Computed values

compound; symmetry; case; measured; functional; volume [Å³ per atom]
GeH₃Cl; No. 36; at 3 GPa; -; HSE06+D3; 13
Hf4CN3; Pmmm; -; -; PET-OMat-S (machine-learned potential); 12
Ti₆Si₂As; No. 189; -; -; PET-OMAD-S (machine-learned potential); 15
BaAu₂BAs; No. 107; -; -; optB86b-vdW; 23
ordered Mg₀.₇₅Zn₀.₂₅O; No. 47; at 8 GPa; -; BLYP; 10
ZrNbMoIr; No. 216; -; -; optB88-vdW; 17
YCa₂SbO₆; No. 146; -; -; r2SCAN+D3(BJ); 13
AgZn₂InO₄; No. 121; -3% uniaxial strain along [110]; -; r²SCAN; 14
ordered Mg₀.₅Hg₀.₂₅Zn₀.₂₅S; No. 156; -; -; GGA-PBEsol; 22
MgZn3O4; P3m1; -; -; CHGNet 0.3.0 (machine-learned potential); 12
TeO₂; No. 43; +2% biaxial strain in the (001) plane; unstrained TeO2 (P41212): volume 14.66 Å³/atom (diffraction); r2SCAN+rVV10; 16
Ca₂SnSe₄; No. 55; -; -; vdW-DF-cx; 26
B1 ScS; -; +2.4% uniaxial strain along [110]; unstrained ScS (Fm-3m): volume 17.23 Å³/atom (diffraction); HSE; 18
Zr₂TaC₃; No. 71; -; -; r2SCAN+D3(BJ)-ATM; 12
Cs2LiIrBr6; P-3m1; -; -; GGA-PBEsol; 31
Rh₂In₂Sn; No. 164; +1.5% biaxial strain in the (0001) plane; -; optB86b-vdW; 20
Y₂ZrAl₆; No. 191; -; -; r²SCAN; 20
K₄SeSO₆; No. 156; -; -; SevenNet-0 (machine-learned potential); 20
Al2AsSb; P3m1; at 1 GPa; -; GGA-PBEsol; 25
CsLaS₂; No. 160; -; -; HISS; 33
Nb₇MoC₄; No. 156; -; -; r2SCAN+D3(BJ)-ATM; 14
bismuthinite (Bi₂S₃); No. 62; -; volume 25.11 Å³/atom (diffraction); rVV10; 26
ordered Cd₀.₂₅Zn₀.₇₅Se₀.₂₅Te₀.₇₅; No. 38; +0.5% biaxial strain in the (010) plane; -; Stillinger-Weber (force field); 28
MnTe₂; No. 164; -; MnTe2 (Pa-3): volume 27.89 Å³/atom (diffraction); r2SCAN+rVV10; 26
BaPb₂F₆; No. 71; at 10 GPa; -; GGA-PBEsol; 16
ordered Mg₀.₅Zn₀.₅Pd; No. 123; -; -; DFT-LDA; 14
BeZnCd₄Te₆; No. 8; -; -; r2SCAN+SOC; 32
ordered GaP₀.₅As₀.₅; No. 156; -; -; GFN1-xTB (tight binding); 23
SiAsH; No. 156; -; -; rev-vdW-DF2; 20
SrLaAg₂Ge₂; No. 164; -; -; r2SCAN+SOC; 25
Mg₂Si; No. 194; -; Mg2Si (Fm-3m): volume 21.34 Å³/atom (diffraction); r²SCAN; 19
Zn₂PbO₄; No. 227; -; -; HSE12; 12